First-principles data

When KBiSn2O6 (R3, No. 146) is calculated with r²SCAN, the VRH shear modulus G is 72.62 GPa, the isotropic Young's modulus in the Voigt–Reuss–Hill (VRH) scheme is 184.5 GPa, the stiffness matrix element C11 is 250.7 GPa, the stiffness matrix element C12 is 115.0 GPa and the stiffness matrix element C13 is 71.12 GPa. When Gd2Ni8GaGe (Immm) is calculated with r²SCAN, the near-Fermi-level density of states (DOS, window half-width ≈ 0.4 eV) is 0.617 states/eV per atom, the spin polarization P close to the Fermi level is 7.08 % and the maximum atom-resolved spin moment is 7.078 μB. We ran GGA-PBEsol on Ru2NiSi2 (I4mm, No. 107) and found that its ΔH_f is -0.52 eV/atom. We ran HSE on SrCF (C2/m) and found that its shortest C nearest-neighbour distance is 1.248 Å and its longest C–neighbour distance in the first coordination sphere is 1.248 Å. When GeW4Se10 (P-3m1, No. 164) (in the HfW4Se10 lattice) is calculated with MGGAC, the near-Fermi-level density of states (DOS, window half-width ≈ 0.4 eV) is 0.408 states/eV per atom. When CrTa4ZrB6 (P2/m, No. 10) is calculated with MACE-MPA-0 (machine-learned potential), the lowest optical phonon frequency at Γ (imaginary shown as negative) is 125.6 cm^-1. We ran r²SCAN on K2LiBi (Cmcm) and found that its elastic-constant Debye temperature T_D is 158.9 K. We ran r²SCAN on Ga3B3As4Bi2 (P3m1, No. 156) ([11-20] axis strained uniaxially by +3%) and found that its strain energy is 7.190 meV/atom and its σ_uniaxial (tensile > 0) is 3.771 GPa. We ran r²SCAN on Li3In (I4/mmm) (on the lattice of Pd3In) and found that its stiffness matrix element C44 is 43.69 GPa. When MnPtSi2 (P21, No. 4) is calculated with GGA-PBEsol, the ΔH_f is -0.51 eV/atom. When Cu6MgGe (P4/mmm, No. 123) is calculated with PET-OMat-S (machine-learned potential), the lowest optical phonon frequency at Γ (imaginary shown as negative) is 106.6 cm^-1. We ran GGA-PBEsol on Cr5Ge3C (P63/mcm) (-1.2% uniaxial strain along [0001]) and found that its average transverse strain is 0.303 %. We ran HSE on CdTaNO2 (P4mm) and found that its mass per unit volume is 8.504 g/cm3, its ⟨d_NN⟩ is 2.029 Å, its unit-cell parameter a is 3.759 Å, its lattice parameter c is 4.689 Å and its avg. NN distance at the Cd site (8 neighbors) is 2.624 Å. We ran r²SCAN on Ti4TaSi5 (P4/mmm) and found that its ΔH_f is -0.42 eV/atom. We ran r²SCAN on La4BiAs2Te (P-1, No. 2) and found that its ΔH_f is -1.72 eV/atom. We ran GFN1-xTB (tight binding) on rhombohedral dibismuth tritelluride (uniaxially strained by +2.4% along [0001], zero transverse strain) and found that its strain energy is 3.696 meV/atom and its σ_uniaxial (tensile > 0) is 1.390 GPa. We ran HSE on Hf6CoGa2 (P-62m) (at 8 GPa) and found that its calculated band gap is 0.00 eV. We ran r²SCAN on V2Al (I4/mmm) and found that its mass per unit volume is 5.089 g/cm3, its ⟨d_NN⟩ is 2.563 Å, its unit-cell parameter a is 3.109 Å, its lattice parameter c is 8.700 Å and its avg. NN distance at the V site (10 neighbors) is 2.667 Å. We ran GGA-PBEsol on CaWF6 (Fm-3m, No. 225) and found that its reflectance (589 nm) is 3.257 %, its optical constant n at 589 nm is 1.440, its optical extinction coefficient at a wavelength of 589 nm is 0.007, its optical constant n at 193 nm is 2.358 and its optical extinction coefficient at a wavelength of 193 nm is 0.910. We ran PET-MAD-S 1.6 (machine-learned potential) on Rh3Pt4 (Immm, No. 71) ([001] axis strained uniaxially by -2.4%) and found that its strain energy is 7.177 meV/atom and its σ_uniaxial (tensile > 0) is -6.962 GPa. We ran TM on SrPtCu4 (P-6m2, No. 187) and found that its average volume per atom is 15.9 Å³/atom. We ran HSE06+BSE on RbTaCl6 (R-3m, No. 166) and found that its electron–hole binding energy of the lowest direct excitonic state is 2.298 eV and its lowest optically allowed excitonic transition energy is 2.524 eV. We ran BLYP+SOC on RuCu2 (P-3m1, No. 164) and found that its near-Fermi-level density of states (DOS, window half-width ≈ 0.2 eV) is 0.846 states/eV per atom. In the lab, CrRhAs (P-62m) shows a volume of 14.58 Å³/atom (diffraction). We ran SOGGA11 on CrRhAs (P-62m) (spins parallel) and found that its average volume per atom is 15.6 Å³/atom.